- hexagonal SeTeV (P-6m2): rev-vdW-DF2 net magnetization 0.27 μ_B/atom
- rhombohedral BGaP2 (R3m), -1% biaxial strain in the (0001) plane: PBE+D4 E(ε) − E(0) 2.432 meV per atom, mean biaxial stress (tension positive) -2.559 GPa
- orthorhombic Mo2Si4TaZr (Pmm2): r²SCAN volumetric mass density 7.570 g/cm³, mean nearest-neighbour (NN) spacing 2.540 Å, lattice parameter a 3.544 Å, unit cell dimension b 7.219 Å, c-axis length 4.943 Å, average nearest-neighbor distance at the 4-coordinate Ta site 2.596 Å
- rhombohedral As2CaGa2 (R-3m), -1% uniaxial strain along [11-20]: GGA-PBE lattice parameter a 4.034 Å, c-axis length 25.27 Å, volumetric mass density 4.634 g/cm³, mean nearest-neighbour (NN) spacing 2.609 Å, shortest As–X distance (X in the first shell) 2.542 Å, maximum first-shell bond length around arsenic 2.554 Å [experimental value: unstrained As2CaGa2 (trigonal): density 4.793 g/cm³ (200 K, calculated from X-ray cell)]
- tetragonal Al2LaO6Ti (I-42m), at 1.5 GPa: GGA-PBE volume 10.2 Å^3/atom
- InGa7Te3Se5 (P3m1), +2.25% shear strain between [11-20] and [0001]: PBE+D3(BJ) (remark: doubtful: the gap is so narrow that the bands may be inverted) hole conductivity effective mass (directional harmonic mean) 0.107 m_e
- tetragonal GeNi3Pt3Si2 (I-4m2), +1.5% biaxial strain in the (001) plane: GGA-PBEsol average DOS within approximately ±0.2 eV of the Fermi level 0.392 states/eV per atom, E(ε) − E(0) 4.624 meV per atom, mean biaxial stress (tension positive) 3.010 GPa
- InBSb2 (R3m): GGA-PBEsol lattice parameter a 4.080 Å, c-axis length 21.28 Å, volumetric mass density 5.993 g/cm³, mean nearest-neighbour (NN) spacing 2.426 Å
- MgO2Sn, two-dimensional crystal, -2% biaxial strain in its plane: HSE06@PBE ionization energy 5.79 eV
- trigonal ordered CuCl0.5Br0.5 (P3m1), -0.8% biaxial strain in the (0001) plane: PET-MAD-S 1.6 (machine-learned potential) E(ε) − E(0) 0.614 meV per atom, mean biaxial stress (tension positive) -0.594 GPa
- In4PSb3 (Pmm2): LDA θD from the mean sound velocity 219.2 K
- monoclinic CO4Si (P2): GGA-PBEsol bulk modulus K 105 GPa
- tetragonal As3Ca2In3 (P4mm): LDA average DOS within approximately ±0.2 eV of the Fermi level 0.281 states/eV per atom
- orthorhombic ordered Ge0.375Si0.625 (Amm2), -2% biaxial strain in the (100) plane: HSE06@PBE (remark: doubtful: the step to a band edge, which was taken from another method's bands, may not hold here) calculated smallest direct gap 0.727 eV
- CaCNi3 (Pm-3m): MACE-MPA-0 (machine-learned potential) volume 12.4 Å^3/atom
- rhombohedral CoFeSi4 (R-3m), +2.4% uniaxial strain along [1-100], other dimensions held: PET-OMat-S (machine-learned potential) E(ε) − E(0) 3.786 meV per atom, σ (uniaxial, tension positive) 4.182 GPa
- AlTaSe2Te2, sheet: GGA-PBEsol lattice parameter a 3.396 Å, unit cell dimension b 6.752 Å, mean nearest-neighbour (NN) spacing 2.610 Å, z_max − z_min of the atomic positions 3.429 Å, shortest Te–X distance (X in the first shell) 2.798 Å, maximum first-shell bond length around tellurium 2.877 Å
- NbTe4W, two-dimensional crystal, +3% uniaxial strain in its plane, at right angles to a shortest lattice vector: GGA-PBEsol lateral strain ε_lat (in-plane) -1.046 %
- tetragonal aluminum niobate (P-4m2), at 6 GPa: SCAN calculated smallest direct gap 2.683 eV
- HfSi6C7 (R3m): MACE-MPA-0 (machine-learned potential) volume 11.4 Å^3/atom
- trigonal ordered In0.5Ga0.5AlSe3 (P-3m1): WC calculated band gap 0.00 eV
- Sr2ZrSnO6 (P4/m), +1% biaxial strain in the (001) plane: MACE-MPA-0+D3(BJ) (machine-learned potential) E(ε) − E(0) 2.328 meV per atom, mean biaxial stress (tension positive) 2.656 GPa
- WPdSi (Cm): GGA-PBEsol average DOS within approximately ±0.4 eV of the Fermi level 0.560 states/eV per atom
- WMoS4 (Pm), +0.5% biaxial strain in the (001) plane: GFN1-xTB (tight binding) (remark: doubtful) electron band mass 0.74 m_e
- zinc blende aluminum arsenide (F-43m), -1.6% biaxial strain in the (110) plane: CHGNet 0.3.0 (machine-learned potential) volume 23.3 Å^3/atom [experimental value: unstrained AlAs (F-43m): volume 22.67 Å³/atom (diffraction)]
- rhombohedral ordered CdSe0.5Te0.5 (R-3m): PET-OMAD-S (machine-learned potential) (remark: without LO-TO splitting) highest phonon wavenumber at q = 0 (without LO–TO splitting) 135 cm⁻¹
- hexagonal ordered Ge0.75Sn0.25 (P-6m2): GGA-PBE formation energy per atom 0.06 eV per atom
- 2H-tungsten diselenide (P63/mmc), +1.5% biaxial strain in the (0001) plane, other dimensions held: r²SCAN calculated band gap 1.09 eV [experimental value: WSe2 (P63/mmc): band gap 1.2 eV (n-type)]
- tetragonal Ag2CrRu2 (I4/mmm), at 7.5 GPa: r²SCAN average DOS within approximately ±0.2 eV of the Fermi level 0.935 states/eV per atom
- trigonal Ba2NbS6Ti (P-3m1), -2.4% uniaxial strain along [1-100], other dimensions held: CHGNet 0.3.0 (machine-learned potential) E(ε) − E(0) 2.088 meV per atom, σ (uniaxial, tension positive) -1.230 GPa
- cubic CaZrO3 (Pm-3m): WC (remark: doubtful) hole conductivity effective mass (directional harmonic mean) 1.266 m_e
- hexagonal FeNi (P-6m2): GGA-PBE net magnetization 1.61 μ_B/atom [experimental value: Fe0.5Ni0.5 (alloy, Fm-3m): saturation moment per atom 1.56 μB (single crystal, 300 K, disordered, volume magnetization)]